Simulation summary

[r²SCAN] EuRu2CP (space group Cmcm, No. 63): site magnetic moment (max.) = 6.51 μ_B, saturation magnetic polarisation J_s = 0.00 T, abs(P(E_F)) = 0.0 %, energetic preference for ferromagnetism over the lowest-lying alternative ordering = -8 meV per magnetic atom
[VASP (PBEsol)] ZnTe incorporating 10% CdTe and 10^17.9 phosphorus atoms per cm³, grown at 950 °C with anion share 0.4 under a hydrogen pressure of 10^−1 bar and subsequently heat-treated at 400 °C (remark: in holes, at the solubility limit): log10 of the doping limit in cm⁻³ = 20.10
[G0W0 from r2SCAN, with the vacuum from r2SCAN] calcium lead bismuth oxide (Ca3Pb2Bi2O12) (space group R-3, No. 148), (0001) face: quasiparticle ionisation energy (IE) from G_0W_0 = 8.68 eV, electron affinity from one-shot GW = 5.76 eV
[r2SCAN+rVV10] BiTh2N2 (space group I4/mmm), (001) surface: surface energy = 1.33 J m-2
[r2SCAN+U] copper chromium oxide (CuCrO4) (space group I-4, No. 82) (remark: the magnetic order is undecided): magnetization M = 0.17 μB/atom
[r²SCAN] Mg2In intermetallic (space group Cmcm, No. 63): formation energy = -0.09 eV/atom
[r2SCAN+rVV10] cesium sodium yttrium chloride (CsNa2YCl6) (space group Pc, No. 7): D_calc = 2.87 g/cc, cohesive energy (E_coh) = 3.95 eV/atom
[r2SCAN+rVV10] strontium lanthanum selenide (SrLaSe3) (space group P2_1/c, No. 14): formation energy = -2.13 eV/atom
[r2SCAN+rVV10] TlAlF6 (space group P42/m): magnetization M = 0.00 μB/atom
[our DFT code (PBE)] Σ7(21-30) GB in Ti with co-segregated Ni and Re: boundary energy σ_GB = -0.339 J m-2, separation work = 3.53 J m-2, solute segregation energy = -1.09 eV per solute
[r²SCAN] LiPbP3O9 (space group P-1): optical dielectric constant calculated with r2SCAN = 2.89
[GGA-PBE] yttrium indium nitride (Y3InN) (space group Pm-3m, No. 221): magnetization M = 0.00 μB/atom
[r2SCAN+rVV10] rhombohedral Al4C3: D_calc = 2.99 g/cc, E_compound − E_competing phases = -225 meV per atom, cohesive energy (E_coh) = 5.67 eV/atom [measured: density 2.99 g/cm³ (theoretical density)]
[r²SCAN] SrNi4Ga2 intermetallic (space group P4_2/mnm, No. 136): D_calc = 7.41 g/cc, E_compound − E_competing phases = 100 meV per atom, cohesive energy (E_coh) = 3.97 eV/atom, electronic DOS g(E_F) = 0.62 per eV per atom
[RPBE] scandium nickel phosphide (ScNiP) (space group P6_3/mmc, No. 194), (10-12) face: adsorption energy of atomic carbon at the GGA-RPBE level = 1.95 eV
[r2SCAN+rVV10] K6CuAsO2 (space group C2/m, No. 12): formation energy = -0.91 eV/atom
[BEEF-vdW] lithium zirconium telluride (Li2ZrTe3) (space group C2/m, No. 12), interstitial H atom (H(i)): E_b of one added H atom = -0.88 eV, V(host + one H atom) − V(host) = -2.3 Å3, net spin moment change of the simulation cell after inserting one hydrogen atom = 0.00 μ_B
[r2SCAN+D4] NbIO6 (space group P21/c): D_calc = 5.28 g/cc, E_compound − E_competing phases = 37 meV per atom
[a hybrid's calculation of manganese's light (HSE06 ΔSCF on r2SCAN+U's structure, scaled to measurement)] Cd2B2O5 (space group P-1): photon energy of Mn(II) emission = 2.04 eV
[r²SCAN] copper tantalum sulfide (CuTaS3) (space group Pnma, No. 62): formation energy = -0.92 eV/atom
[r²SCAN] ScMg3 intermetallic (space group P-3m1, No. 164) (remark: the magnetic order is undecided): site magnetic moment (max.) = 0.34 μ_B, saturation magnetic polarisation J_s = 0.07 T, abs(P(E_F)) = 18 %, energetic preference for ferromagnetism over the lowest-lying alternative ordering = 2 meV per magnetic atom
[r2SCAN+rVV10] Li4Sc5Po6Te4 (space group P-3m1), (0001) surface: surface energy = 0.19 J m-2
[r2SCAN+rVV10] TlSbF6 (space group R-3, No. 148): electron density-of-states effective mass = 2.14 m₀, smallest principal value of the conduction-band effective mass tensor = 0.96 m₀, electron effective mass in the heaviest direction = 1.27 m₀, vertical energy gap from the conduction band edge to the next band up = 2.90 eV, hole density-of-states effective mass = 14.29 m₀, lowest hole effective mass in any crystal direction = 3.91 m₀
[r²SCAN] Eu2BN2Cl (space group R-3m, No. 166): elongation of the Wulff polyhedron = 1, Wulff shape flatness = 1.2, surface energy weighted by Wulff facet area fractions = 0.57 J m-2, ΔE_f (5 nm particle) = -1.593 eV/atom, ECS sphericity = 0.89
[DD-RSH-CAM] SnI2 (space group P-3m1): theoretical DD-RSH-CAM band gap = 2.44 eV [measured: SnI2 (C2/m): optical gap 2.57 eV (the direct exciton band, at 13 K, by polarised reflectivity, on a single crystal)]
[GGA-PBE] titanium selenide (TiSe2) (space group P-3m1, No. 164): theoretical E_g = 0.00 eV [measured: band gap 0.07 eV (1T, normal state (1x1x1), 300 K, earlier equilibrium experiments)]
[HSE06] lead cadmium iodide (PbCdI4) (space group C2/m, No. 12): theoretical direct gap E_g^dir = 3.28 eV
[r2SCAN+rVV10] Ba2PbB6O12(10-17) slab (space group R-3, No. 148): surface energy = 0.46 J m-2
[PBE hop and exchange barriers with kinetic Monte Carlo] Al(100) homoepitaxy under −2% strain at 540 K and a deposition rate of 100 ML/s: atoms exchanged into the seed = 0.0 %
[our DFT code (PBEsol)] Si: silicon with 3 Au added and 1 Si removed, in charge state −1, structure 569afd: energy relative to the initial configuration = -0.12 eV
[r²SCAN] GaN: GaN with 1 Mg, 2 O and 1 H added, and 1 N removed, in charge state −2, structure cdf3bb: energy relative to the initial configuration = -3.11 eV
[r2SCAN+rVV10] radium gold arsenide (RaAuAs) (space group Cmcm, No. 63): atomic volume = 30.8 Å^3/atom